At the MACE-MPA-0 (machine-learned potential) level, Hf1 Mo1 O4 [P4/mmm, no. 123] (remark: not the ground state) shows a volume of 10.9 Å³ per atom.
According to PET-MAD-S 1.6 (machine-learned potential), ordered In₀.₅Al₀.₅Sb [P4̄m2, no. 115] has a lowest optical phonon at the zone centre (negative if imaginary) of 48.91 cm⁻¹.
According to rev-vdW-DF2, 2H-WS2 [P63/mmc] has a volume of 18.0 Å³ per atom. When it is measured, the volume is 17.68 Å³/atom (diffraction).
According to PBEsol, C7 Nb1 Si6 [R3m, no. 160] has a volume of 10.8 Å³ per atom.
At the PBE level, Nb1 O10 Sb1 Ta2 [Pm, no. 6] shows a mean distance from the Sb site to its 5 nearest neighbours of 1.973 Å.
According to SevenNet-0 (machine-learned potential), scandium tantalate [P2₁/c, no. 14] has a lowest optical phonon at the zone centre (negative if imaginary) of 70.14 cm⁻¹.
At the CHGNet 0.3.0 (machine-learned potential) level, Co1 Ni1 Si4 [P4/mmm, no. 123] (remark: without LO-TO splitting) shows a highest zone-center phonon of 333 cm⁻¹.
At the RPBE level, ordered In₀.₇₅Al₀.₂₅N [Cm, no. 8] (under biaxial strain of -0.75% in the (001) plane) shows a hole mass (harmonic mean over directions) of 0.173 m_e, an energy relative to the unstrained cell of 1.066 meV/atom and a mean in-plane stress, positive in tension of -1.538 GPa.